Formula & Space group & Functional & Result & observed \\
\hline
rhombohedral copper scandium oxide & - & HSEsol & theoretical minimum vertical gap between the valence and conduction bands 3.61 eV; crystallographic density D$_x$ 4.69 g/cc; E$_{compound}$ − E$_{competing}$ phases -7 meV atom⁻¹ & optical gap 3.88 eV (3-layer polytype, powder, UV-vis absorption spectra) \\
InAsSe & C2/m & HSE & theoretical minimum vertical gap between the valence and conduction bands 0.80 eV & - \\
BaAu2O4 & I41/a & HSE & theoretical minimum vertical gap between the valence and conduction bands 3.12 eV & - \\
PtSe & P4$_2$/mmc & HSE & theoretical minimum vertical gap between the valence and conduction bands 1.28 eV & - \\
anti-PbCl2-type dirubidium telluride & - & HSE & theoretical minimum vertical gap between the valence and conduction bands 2.51 eV; theoretical band gap in the presence of spin-orbit coupling 2.35 eV & Rb2Te (phase not stated): band gap 3.3 eV \\
CrOCl (chromium(III) oxide chloride) & Pmmn & HSE & theoretical minimum vertical gap between the valence and conduction bands 3.52 eV & band gap 3.2 eV \\
Al$_2$Sr$_5$F$_{16}$ & Ccce & HSE & theoretical minimum vertical gap between the valence and conduction bands 9.38 eV & - \\
Ti$_3$La$_4$O$_{12}$ & R$\bar{3}$ & HSEsol & theoretical minimum vertical gap between the valence and conduction bands 4.60 eV; theoretical band gap in the presence of spin-orbit coupling 4.57 eV; crystallographic density D$_x$ 6.54 g/cc; E$_{compound}$ − E$_{competing}$ phases 8 meV atom⁻¹ & band gap 3.95 eV (powder, diffuse reflectance onset) \\
CaGa4O7 & C2/c & HSE & theoretical minimum vertical gap between the valence and conduction bands 4.45 eV; crystallographic density D$_x$ 4.38 g/cc; E$_{compound}$ − E$_{competing}$ phases -21 meV atom⁻¹ & - \\
ZnMgS$_2$ & P$\bar{4}$m2 & HSE & theoretical minimum vertical gap between the valence and conduction bands 3.86 eV & - \\
In2Ti2O7 & C2/m & HSE & theoretical minimum vertical gap between the valence and conduction bands 4.93 eV & - \\
ZnBa$_2$F$_6$ & I4/mmm & HSE & theoretical minimum vertical gap between the valence and conduction bands 8.16 eV; theoretical band gap in the presence of spin-orbit coupling 7.28 eV; crystallographic density D$_x$ 5.44 g/cc; E$_{compound}$ − E$_{competing}$ phases 27 meV atom⁻¹ & - \\